{"formula": "tetragonal Ag₂CuAuGa₈", "sg": "I4/mmm", "xc": "vdW-DF-cx", "volume [A^3/atom]": 18.3}
{"formula": "tetragonal NbCu₂Zn₃", "sg": "P4/mmm", "xc": "r2SCAN+rVV10", "volume [A^3/atom]": 13.4}
{"formula": "4H-tin disulfide", "case": "(0001) biaxial strain, ε = +2%", "xc": "DFT (LDA)", "volume [A^3/atom]": 22.3}
{"formula": "monoclinic Rb₄HIBr₂", "sg": "P2/m", "xc": "DFT-PBEsol", "volume [A^3/atom]": 40.0}
{"formula": "TiV2Mo9", "sg": "Immm", "xc": "vdW-DF3-opt2", "volume [A^3/atom]": 15.1}
{"formula": "LiYCl4", "sg": "C2/m", "case": "+1% uniaxial strain along [010]", "xc": "HSE06+D3", "volume [A^3/atom]": 25.9}
{"formula": "RuAl2", "sg": "I4/mmm", "xc": "DFT (LDA)", "volume [A^3/atom]": 13.4}
{"formula": "CaGaAlS4", "sg": "Cmcm", "xc": "hybrid DFT (HSE06)", "volume [A^3/atom]": 22.9}
{"formula": "trigonal CsYCdBr₆", "sg": "P312", "xc": "DFT (r2SCAN)", "volume [A^3/atom]": 41.1}
{"formula": "tetragonal InHf₂Ti", "sg": "P4/mmm", "xc": "DFT (r2SCAN)", "volume [A^3/atom]": 20.8}
{"formula": "CsRb3Se2", "sg": "P-4m2", "xc": "DFT-PBEsol", "volume [A^3/atom]": 43.4}
{"formula": "orthorhombic BaAl₂Se₂Te₂", "sg": "Cccm", "xc": "DFT (r2SCAN)", "volume [A^3/atom]": 33.0}
{"formula": "TiPt", "sg": "P21/m", "xc": "DFT (r2SCAN)", "volume [A^3/atom]": 15.5, "experiment": "TiPt (Pm-3m): volume 16.26 Å³/atom (diffraction)"}
{"formula": "orthorhombic B₄PAsSb₂", "sg": "Amm2", "case": "(010) biaxial strain, ε = +1.5%", "xc": "vdW-DF3-opt2", "volume [A^3/atom]": 15.7}
{"formula": "D019 Mg₃Y", "xc": "SCAN+rVV10", "volume [A^3/atom]": 24.7}
{"formula": "AgSc2AsSe2", "sg": "I-4m2", "xc": "hybrid DFT (HSE06)", "volume [A^3/atom]": 28.0}
{"formula": "monoclinic CGe₂Pb₃Si₂", "sg": "Cm", "xc": "DFT (r2SCAN)", "volume [A^3/atom]": 24.7}
{"formula": "tetragonal Sn₃Ge₅", "sg": "P4̄m2", "case": "(110) biaxial strain, ε = +0.75%", "xc": "hybrid DFT (HSE06)", "volume [A^3/atom]": 27.5}
{"formula": "tetragonal CdHg₂Zn₂Se₅", "sg": "I4̄m2", "xc": "rVV10", "volume [A^3/atom]": 27.7}
{"formula": "InPdAu6", "sg": "I4/mmm", "xc": "DFT-PBEsol", "volume [A^3/atom]": 17.0}
{"formula": "monoclinic Sr₃Ca₃CoCu₂Al₃", "sg": "Cm", "case": "1 GPa", "xc": "DFT (r2SCAN)", "volume [A^3/atom]": 29.7}
{"formula": "Sr4Sb2O", "sg": "I4mm", "xc": "DFT (r2SCAN)", "volume [A^3/atom]": 30.7}
{"formula": "orthorhombic Mg₄SeTe₃", "sg": "Pmn2₁", "xc": "hybrid DFT (HSE06)", "volume [A^3/atom]": 31.8}
{"formula": "tetragonal sodium azide", "sg": "I4/mcm", "xc": "DFT-PBEsol", "volume [A^3/atom]": 12.5}